First-principles data

We ran vdW-DF2 on orthorhombic Ni3SrB (Imma) and found that its calculated band gap is 0.00 eV.
We ran r2SCAN+D3(BJ) on CBr4 (I-42m) (at 3 GPa) and found that its electron effective mass is 0.92 m_e.
We ran AM05 on tetragonal TaCd2ScO6 (P4/mmm) and found that its density of states within about 0.2 eV of the Fermi level is 0.178 states/eV per atom.
In experiments on Ni (Fm-3m), the longitudinal speed of sound is 6.04 km/s (polycrystal, 295 K), the transverse speed of sound is 2960 m/s (from measured elastic properties) and the Debye temperature is 390 K (bulk value). We ran MEAM (force field) on cubic Ni (Fm-3m) and found that its longitudinal speed of sound in a polycrystal is 5.913 km/s, its transverse speed of sound in a polycrystal is 3.229 km/s and its elastic Debye temperature is 483.4 K.
When CoPt2Ge4 (C2/m) is calculated with GGA-PBEsol, the density of states within about 0.2 eV of the Fermi level is 0.326 states/eV per atom.
We ran GGA-PBEsol on cubic Ni2Lu (Fd-3m) (at the lattice parameters of ScNi2) and found that its magnetic moment is 0.00 μB/atom.
We ran HISS+SOC on orthorhombic CaSrAsN (Cmcm) and found that its calculated band gap is 0.00 eV.
We ran GGA-PBEsol on trigonal ZnCd2S2Se (P3m1) (under 4.5 GPa) and found that its electron effective mass is 0.11 m_e.
When trigonal TiHf2SiC4 (P3m1) (ordered P3m1 structure with 30% unlike-atom pairs) is calculated with DFT-LDA (remark: doubtful: it includes the strain energy of another functional's geometry), the energy relative to the P3m1 order with 20% unlike pairs is -18.52 meV/atom.
We ran EAM (force field) on rhombohedral Cu2Co3Ti2 (R3m) and found that its bulk modulus is 122 GPa.
When Pb4MgS2Se3 (R-3m) is calculated with GGA-PBEsol (remark: doubtful: the gap is so narrow that the bands may be inverted), the hole mass (harmonic mean over directions) is 0.117 m_e.
When tetragonal Au3Li2Er (P4/mmm) is calculated with MS-B86bl (remark: not the ground state; doubtful: the cell isn't fully relaxed), the magnetic moment is 0.43 μB/atom.